PET-MAD-S 1.6 (machine-learned potential) gives TiSiC2 (space group #160) a volume of 12 Å³ per atom.

GW (G0W0@PBE) predicts that CaMgAsI (space group #25) (+3% (001) biaxial strain, out-of-plane dimension fixed) has a calculated smallest direct gap of 2.218 eV.

SevenNet-l3i5 (machine-learned potential) predicts that a sheet of TiSTe (-1% biaxial strain in its plane) has a lowest optical phonon at the zone centre (negative if imaginary) of 87.66 cm⁻¹.

SevenNet-0 (machine-learned potential) gives LaNiZn (space group P-62m) an energy of formation of -0.4 eV per atom.

PBE gives HfSi3O8 (space group #3) ((001)-plane biaxial strain: +1.5%) a calculated smallest direct gap of 4.552 eV.

PBE gives InAl3O6 (space group #146) ((10-10)-plane biaxial strain: +1.5%) a calculated band gap of 3.4 eV.

PET-OMat-S (machine-learned potential) predicts that NiFe2 (space group #225) has a bulk modulus of 121 GPa. Experiment gives NiFe2 (alloy, Fm-3m) a bulk modulus of 101.6 GPa (298 K, adiabatic).

PBE predicts that tungsten digermanide (space group #139) (at 3 GPa) has a volume of 15 Å³ per atom.